First-principles data

r2SCAN meta-GGA run on monoclinic Pb6Zn4Se4TeS5 (Pm), constrained to the Pb6Sn4Se4TeS5 lattice finished: electron effective mass = 0.31 electron masses
TM run on rhombohedral Ge3Sc2Se3Te3 (R3m), (0001) biaxial strain, ε = +1.2% finished: density of states within about 0.4 eV of the Fermi level = 0.231 states/eV per atom
DFT (PBEsol) run on trigonal CoNi4Al5 intermetallic (P3m1), (0001) biaxial strain, ε = -1.2% finished: magnetic moment = 0.11 μB per atom
HISS run on HfIrIn5 (P4/mmm) finished: density of states within about 0.2 eV of the Fermi level = 0.334 states/eV per atom, shear modulus (Hill average) = 38.19 GPa, Young's modulus (Hill average) = 102.2 GPa, elastic constant C11 = 177.8 GPa, elastic constant C12 = 57.47 GPa, elastic constant C13 = 79.13 GPa
DFT (PBEsol) run on rhombohedral strontium vanadium antimonide SrVSb2 (R-3m), constrained to the SrZrSb2 lattice finished: density of states within about 0.2 eV of the Fermi level = 1.009 states/eV per atom, mean Fermi velocity = 2.120 10⁵ m/s, spin polarisation near the Fermi level = 69.88 %, largest spin moment on one atom = 1.626 μB
HSE06 hybrid DFT run on Cd3S2Se (P-4m2) finished: calculated band gap = 1.78 eV
r2SCAN meta-GGA run on Co2Sn3 (C2/m) finished: volume = 18.8 Å³ per atom
HSE06+D3 run on monoclinic hafnium selenide HfSe3 (P21/m) finished: lattice constant a = 5.367 Å, lattice constant b = 3.709 Å, lattice constant c = 9.605 Å, density = 7.275 g/cm³, mean distance to the nearest neighbour = 2.520 Å, β of the conventional cell = 97.34 °; vs lab value: a = 5.379 Å (295 K, powder X-ray diffraction, on the paper's own axes)
r2SCAN meta-GGA run on orthorhombic cadmium strontium rhodium oxide CdSr2RhO5 (Immm), (001) biaxial strain, ε = -0.75% finished: lattice constant a = 3.683 Å, lattice constant b = 5.879 Å, lattice constant c = 11.68 Å, density = 6.180 g/cm³, mean distance to the nearest neighbour = 2.158 Å, shortest distance from Cd to its first shell of neighbours = 2.754 Å
SOGGA11 run on orthorhombic hafnium titanium chromium nitride Hf2TiCrN4 (Cmmm) finished: magnetic moment = 0.17 μB per atom
AM05 run on tetragonal Zr2Ir2Zn intermetallic (P4/mbm) (remark: doubtful: it includes the strain energy of another functional's geometry) finished: formation energy = -0.56 eV per atom
EAM (force field) run on monoclinic Ni3Cu7 intermetallic (C2/m), (010) biaxial strain, ε = +3% finished: energy relative to the unstrained cell = 7.702 meV/atom, mean in-plane stress, positive in tension = 3.138 GPa